How well do first-principles methods describe K2FeP2S6 (P21/c)?

Volume. Calculations give 24.59 Å³/atom with r²SCAN. Measurements give 24.28 Å³/atom (diffraction).